Calculated properties

Compound & Space group & Method & Remark & Highest zone-center phonon frequency [cm-1] & experiment \\
\hline
LiY$_{2}$AgO$_{4}$ & C2 & r2SCAN & without LO-TO splitting & 456 & - \\
Ca$_{7}$Mg$_{5}$Te$_{4}$O$_{24}$ & P2 & r2SCAN & without LO-TO splitting & 761 & - \\
AgI & Fm-3m & r²SCAN+rVV10 & without LO-TO splitting & 67 & AgI (P63mc): highest zone-centre phonon = 112 cm⁻¹ (nanostructure, Raman scattering) \\
xenotime YPO$_{4}$ & I4$_{1}$/amd & r2SCAN & without LO-TO splitting & 1057 & highest zone-centre phonon = 1058 cm⁻¹ (Raman) \\
BiGaO$_{3}$ & Cmcm & HSE06 & without LO-TO splitting & 692 & - \\
Na$_{2}$ThP$_{2}$ & P$\bar{3}$m1 & r²SCAN+rVV10 & without LO-TO splitting & 270 & - \\
CsIn(OH)$_{4}$ & C2 & r2SCAN & without LO-TO splitting & 3745 & - \\
SrCaTi$_{2}$O$_{6}$ & Pmc2$_{1}$ & r2SCAN & without LO-TO splitting & 828 & - \\